{"compound": "Mg8PdSi2", "space_group": "C2/m", "method": "DFT (r2SCAN)", "Vzz(Pd) [×10²¹ V/m²]": 4.66, "quadrupole asymmetry parameter for palladium": 0.51, "Pd quadrupolar coupling constant CQ (absolute value) [MHz]": 74.4, "highest pure quadrupole resonance frequency of palladium [MHz]": 21.3, "Vzz(Si) [×10²¹ V/m²]": -0.75, "quadrupole asymmetry parameter for silicon": 0.56}
{"compound": "Br4NiRbTl", "space_group": "P2_1/m", "method": "hybrid DFT (HSE06)", "theoretical Eg [eV]": 3.04}
{"compound": "F3Xe", "space_group": "P2_1/c", "method": "r2SCAN+rVV10", "pressure coefficient of the band gap dE_g/dP [meV/GPa]": -82.6, "theoretical ∂Eg/∂(ln V) [eV]": 1.39, "theoretical logarithmic volume derivative of the minimum direct bandgap [eV]": 1.20, "B [GPa]": 16.9}
{"compound": "La2Ir4AsP3", "space_group": "P-4m2", "method": "DFT (r2SCAN)", "average interband dielectric loss factor ε″ over the 800–2500 nm band": 23}
{"compound": "CaY3Mn4Si4", "space_group": "P4mm", "method": "DFT (r2SCAN)", "DOS at the Fermi level [per eV per atom]": 0.52}
{"compound": "Cl8KLiNp2", "space_group": "P-1", "method": "r2SCAN+rVV10", "electron mass 4° off the c-axis [m₀]": 15}
{"compound": "BaO3Pt", "space_group": "P6_3mc", "method": "DFT (r2SCAN)", "CBM effective mass [m₀]": 2.20}
{"compound": "Br2Si", "space_group": "C2/c", "method": "r2SCAN+rVV10", "atomic volume [Å³/atom]": 33.5, "measured": "volume 34.42 Å³/atom (250 K, diffraction)"}
{"compound": "InSe", "space_group": "C2/m", "method": "r2SCAN+rVV10", "me* at 3° from the (100) plane normal [m₀]": 0.16, "effective mass of electrons along the crystallographic b axis [m₀]": 0.21, "electron mass 3° off the c-axis [m₀]": 0.68, "measured": "InSe (R3m): electron mass 0.141 m_e (in the basal plane)"}
{"compound": "CdPdSm", "space_group": "P-62m", "method": "DFT (r2SCAN)", "real dielectric function ε1(633 nm)": -2.4, "imaginary part of the dielectric function at 633 nm": 13}
{"compound": "AgCl6MnV", "space_group": "P-31c", "method": "r2SCAN+U", "CBM effective mass [m₀]": 5.40}
{"compound": "IrLaZn2", "space_group": "R3m", "method": "DFT (r2SCAN)", "Vzz(La) [×10²¹ V/m²]": -11.2, "quadrupole asymmetry parameter for lanthanum": 0.00, "La quadrupolar coupling constant CQ (absolute value) [MHz]": 55.8, "highest pure quadrupole resonance frequency of lanthanum [MHz]": 12.0}
{"compound": "C2Hf4PSi", "space_group": "P-6m2", "method": "DFT (r2SCAN)", "L* (CIELAB colour)": 78, "a* value": 4, "yellowness (b*)": 6, "C*ab": 8}
{"compound": "AcPu2Rb3Te6", "space_group": "C2/m", "method": "r2SCAN+rVV10", "4p orbital population per Rb atom (occupied states)": 6.0, "occupied Rb 4p band centre relative to the VBM [eV]": -11.45, "6d orbital population per Ac atom (occupied states)": 1.8, "5f orbital population per Ac atom (occupied states)": 0.4, "occupied Ac 5f band centre relative to the VBM [eV]": -2.75, "6d orbital population per Pu atom (occupied states)": 2.0}
{"compound": "CsCu2NiBr8", "space_group": "C2/m", "method": "hybrid DFT (HSE06)", "theoretical Eg [eV]": 0.00}
{"compound": "AlGa2Hf3Ir2Ni", "space_group": "Amm2", "method": "DFT (r2SCAN)", "400–700 nm absorption cross section per volume of a sphere in water in the small-particle limit [μm²/μm³]": 11, "700–1350 nm absorption cross section per volume of a sphere in water in the small-particle limit [μm²/μm³]": 3.1}